r2SCAN meta-GGA gives hexagonal Ti5AlC2 in P-6m2 a mean atomic volume of 14 Å³ per atom.

HSE06 hybrid DFT predicts that monoclinic Sc3InGa2Al4Sb10 in C2 has a mean atomic volume of 32 Å³ per atom.

r2SCAN+D3(BJ) predicts that PdHF6 in C2/m (-0.75% biaxial strain in the (001) plane) has a mean atomic volume of 11 Å³ per atom.

DFT (PBEsol) gives trigonal Sc2Ti3N4 in P-3m1 (+2% biaxial strain in the (0001) plane) a mean atomic volume of 11 Å³ per atom.

HSE06 hybrid DFT gives BaCaTi2O6 in Pmm2 (-2.4% biaxial strain in the (100) plane) a mean atomic volume of 12 Å³ per atom.

rev-vdW-DF2 gives monoclinic AsFCl2 in Cm (at 2 GPa) a mean atomic volume of 22 Å³ per atom.

HSE06 hybrid DFT gives orthorhombic La2NiSb in Pnma a mean atomic volume of 28 Å³ per atom.

r2SCAN meta-GGA gives orthorhombic Ti3CrCN in Amm2 (spins 120° spiral) (remark: doubtful) a mean atomic volume of 12 Å³ per atom.

DFT-LDA predicts that orthorhombic AlPb2NbO6 in Amm2 has a mean atomic volume of 12 Å³ per atom.

vdW-DF3-opt2 gives Ag7Cu in I4/mmm a mean atomic volume of 17 Å³ per atom.

r2SCAN meta-GGA predicts that monoclinic Fe4Pt3Mn in C2/m has a mean atomic volume of 14 Å³ per atom.

SevenNet-l3i5 (machine-learned potential) predicts that orthorhombic RbAg3F6 in Cmmm has a mean atomic volume of 18 Å³ per atom.

DFT (PBEsol) predicts that orthorhombic Mg4La2PtCd in Amm2 has a mean atomic volume of 24 Å³ per atom.

PET-OMat-S (machine-learned potential) predicts that tetragonal LaRhP in I4_1md has a mean atomic volume of 21 Å³ per atom.

Experiment gives unstrained TiCu2Al (Fm-3m) a volume of 13.66 Å³/atom (diffraction). PET-OMat-S (machine-learned potential) predicts that hexagonal TiCu2Al in P6_3/mmc (-1.5% biaxial strain in the (0001) plane) has a mean atomic volume of 14 Å³ per atom.

LAK predicts that cubic MnRhAgSn in F-43m has a mean atomic volume of 18 Å³ per atom.

r2SCAN+rVV10 gives trigonal H2Ca2O3 in P-3m1 (-1.6% uniaxial strain along [11-20]) a mean atomic volume of 12 Å³ per atom.

DFT (PBEsol) gives Ba3CaRh2O8 in P-3m1 a mean atomic volume of 16 Å³ per atom.

AM05 predicts that cubic Ba2MnNbO6 in Fm-3m (spins ferromagnetic) has a mean atomic volume of 13 Å³ per atom.

DFT (PBEsol) predicts that Ru2Al3 in I4/mmm (-1.5% uniaxial strain along [100]) has a mean atomic volume of 13 Å³ per atom.

DFT (PBEsol) gives tetragonal Al4MnCu in P4/mmm a mean atomic volume of 13 Å³ per atom.

r2SCAN meta-GGA predicts that tetragonal K5PtAuO2 in P4/mmm has a mean atomic volume of 28 Å³ per atom.

When HfO2 (P21/c) is measured, the volume is 11.53 Å³/atom (diffraction). HSE06 hybrid DFT gives o-HfO2 in Pca2_1 a mean atomic volume of 11 Å³ per atom.

r2SCAN meta-GGA predicts that monoclinic Zr4Pt2NiPd in Pm has a mean atomic volume of 19 Å³ per atom.